silica (SiO2) (Pna2_1, No. 33), +1.6% strain along the [001] axis, no transverse cell relaxation by optB88-vdW => strain energy 0.780 meV atom⁻¹, uniaxial stress σ (positive in tension) 1.181 GPa
Pb2TiNbO6 (P4/mmm, No. 123), uniaxial strain ε = -1.5% along [110] by DFT (PBEsol) => unit cell dimension a 3.973 Å, c-axis lattice parameter 7.979 Å, crystal density 8.589 g/cm3, average nearest-neighbour interatomic distance 2.128 Å, min. Pb–1NN distance 2.712 Å, longest Pb–neighbour distance in the first coordination sphere 2.922 Å
W2CuPt (Pmm2, No. 25) by SevenNet-l3i5 (machine-learned potential) => atomic volume 14.9 Å^3/atom
RuRh2Co2 (I4/mmm) by DFT (PBEsol) => DOS near E_F (about ±0.2 eV) 1.162 states/eV per atom, near-E_F spin polarization -18.30 %, highest spin magnetic moment among all atomic sites 1.641 μB
cubic potassium niobate by MS2 => energy difference ΔE with respect to the P4mm phase 4.60 meV atom⁻¹
K2NiF4-type Sr2HfO4, uniaxial strain ε = +2% along [100] by DFT-LDA => calculated energy gap 3.47 eV
Ta3Mo3C2N (P3, No. 143) by r2SCAN meta-GGA => DOS near E_F (about ±0.2 eV) 0.407 states/eV per atom
ordered ZnS0.5Se0.5 (P3m1, No. 156) by HSE06@PBE => calculated E_g^dir 2.392 eV
MnCoF4 (Cmm2, No. 35), uniaxial strain ε = +0.8% along [010] by DFT (PBE) => total magnetic moment per atom 0.00 μB/atom
cesium niobate (CsNbO3) (Pm-3m, No. 221) by r2SCAN meta-GGA => calculated energy gap 1.68 eV
β-RuTa by DFT (PBEsol) => atomic volume 15.5 Å^3/atom [experiment: volume = 16.19 Å³/atom (diffraction)]
ruthenium monosilicide (RuSi) (F-43m, No. 216) by GW (G₀W₀@PBE) => calculated E_g^dir 0.498 eV [experiment: RuSi (P213): band gap = 0.31 eV (activated resistivity)]